AsB [P63/mmc, hexagonal], +4.5% axial strain along [11-20] at fixed cross-section
functional: rev-vdW-DF2
remark: without LO-TO splitting
ω_max(Γ): 765 cm^-1
expt.: unstrained AsB (zinc blende, F-43m): highest zone-centre phonon 698 cm⁻¹ (single crystal, 294 K, Raman spectroscopy)

NbMo3 [Pm-3n]
functional: MACE-MPA-0 (machine-learned potential)
remark: without LO-TO splitting
ω_max(Γ): 166 cm^-1

CoNi2Sn [F-43m, cubic]
functional: MACE-MPA-0 (machine-learned potential)
remark: not the ground state; without LO-TO splitting
ω_max(Γ): 207 cm^-1

Ni6CdAlC2 [P4/mmm]
functional: MACE-MPA-0 (machine-learned potential)
remark: without LO-TO splitting
ω_max(Γ): 563 cm^-1

NbSi2O6 [C222]
functional: PBE
remark: without LO-TO splitting
ω_max(Γ): 1093 cm^-1

AlCNbW [P-3m1, trigonal]
functional: PET-OMat-S (machine-learned potential)
remark: without LO-TO splitting
ω_max(Γ): 638 cm^-1

In2NiAg [F-43m]
functional: PBE
remark: without LO-TO splitting
ω_max(Γ): 141 cm^-1

Heusler Ag2InSc
functional: PBEsol
remark: without LO-TO splitting
ω_max(Γ): 201 cm^-1

Na3As [Fm-3m], -0.5% uniaxial strain along [110]
functional: optB88-vdW
remark: without LO-TO splitting
ω_max(Γ): 183 cm^-1

BaCaO6Zr2 [P4/mmm, tetragonal]
functional: PBEsol
remark: without LO-TO splitting
ω_max(Γ): 790 cm^-1

GeSi3 [P3m1, trigonal], ε_biax = +2% in the (10-10) plane
functional: r2SCAN
remark: without LO-TO splitting
ω_max(Γ): 488 cm^-1
expt.: Si0.75Ge0.25 (diamond-type random alloy, Fd-3m): highest zone-centre phonon 502 cm⁻¹ (film, 300 K, Raman scattering)

GeMg6Se8Zn [C2/m, monoclinic]
functional: MACE-MPA-0 (machine-learned potential)
remark: without LO-TO splitting
ω_max(Γ): 285 cm^-1